Computed values

Calculations on BaWN3(010) surface (C2/m, no. 12) (3.9 Å film) with HSE06 hybrid DFT yield a calculated smallest direct gap of 1.597 eV.
Calculations on Pb3CdS4(100) surface (Imm2, no. 44) (4.1 Å film) with HSE06 hybrid DFT yield a calculated smallest direct gap of 3.005 eV.
Calculations on CuIrS2 (C2/m, no. 12) with r2SCAN meta-GGA yield a calculated smallest direct gap of 0.935 eV.
With HISS, we obtain for the (010) surface of CuNbO3 (P-1) (4.5 Å film) a calculated smallest direct gap of 2.928 eV. In the lab, bulk CuNbO3 (C2/m) shows a smallest direct gap of 2.09 eV (powder, diffuse reflectance).
With HISS, we obtain for the (11-20) surface of K2Na2HgAs2 (R-3m) (5.3 Å film) a calculated smallest direct gap of 1.534 eV.
Calculations on Pb2HgS3(010) surface (C2/m, no. 12) (14.8 Å film) with HSE06 hybrid DFT yield a calculated smallest direct gap of 1.678 eV.
Calculations on ordered Ga0.2Al0.8P0.2As0.8(010) surface (Imm2, no. 44) (10.0 Å film) with HSE06 hybrid DFT yield a calculated smallest direct gap of 2.074 eV.
Calculations on RuIn3 (P42/mnm) with r²SCAN+rVV10 yield a calculated smallest direct gap of 0.763 eV.
With HSE06 hybrid DFT, we obtain for the (100) surface of RbSrSb (P4/nmm) (5.6 Å film) a calculated smallest direct gap of 1.252 eV.
Calculations on the (11-20) surface of BaHfAs2 (R-3m) (4.0 Å film) with mBEEF yield a calculated smallest direct gap of 1.322 eV.
Calculations on Ga5N2P3(100) surface (Imm2, no. 44) (5.4 Å film) with r2SCAN meta-GGA yield a calculated smallest direct gap of 1.314 eV.
With HSE06+D3, we obtain for a 2D slab of ordered Sb2S0.5Te2.5 (C2/m, no. 12) (1 layer) a calculated smallest direct gap of 1.148 eV.